Calculated properties

PBE predicts that HfZr2TiSe8 in Amm2 has a heat of formation of -1.2 eV/atom.
WC predicts that TiPtNi2Si8 in Cmmm has an average DOS within approximately ±0.4 eV of the Fermi level of 0.415 states/eV per atom.
PBE+U predicts that Li3AgMn2F12 in P-3 has a maximum site-projected spin moment of 3.040 Bohr magnetons.
PBE+D4 predicts that trigonal tellurium has a lowest optical-branch frequency at the BZ center (negative for an imaginary mode) of 82.17 cm^-1.
Measurements on PbZrO3 (Pbam) find a volume of 14.27 Å³/atom (100 K, diffraction). rVV10 predicts that PbZrO3 in P4mm has a mean atomic volume of 15 Å³ per atom.
Measurements on ThO2 (Fm-3m) find a band gap of 5.75 eV. WC predicts that PbCl2-type thorium dioxide has a calculated electronic band gap of 3.4 eV.
MACE-MPA-0 (machine-learned potential) predicts that AgCo2Sn in F-43m has a lowest optical-branch frequency at the BZ center (negative for an imaginary mode) of 55.03 cm^-1.
HSE06@PBE predicts that Pb2HfZrO6 in P4/mmm (at 5 GPa) has a calculated electronic band gap of 3.5 eV.
r2SCAN+rVV10 predicts that HfGeSi2O8 in Immm has a direction-averaged hole mass m_h (harmonic mean) of 1.506 m0.
LDA predicts that AsTe in Fm-3m (remark: doubtful) has an average DOS within approximately ±0.2 eV of the Fermi level of 0.528 states/eV per atom and a mean Fermi velocity ⟨v_F⟩ of 14.91 10⁵ m/s.
PBEsol predicts that CdHgSe2 in P3m1 (remark: doubtful) has a single-crystal elastic constant C44 of 11.78 GPa, a VRH Poisson's ratio of 0.380, a longitudinal wave velocity of the polycrystalline aggregate of 3.195 km s⁻¹, an isotropic aggregate V_S of 1.406 km s⁻¹ and a Debye temperature derived from elastic moduli of 154.6 K.
PBE gives B3 beryllium sulfide (uniaxial strain ∥ [001]: -1%) a mean atomic volume of 14 Å³ per atom.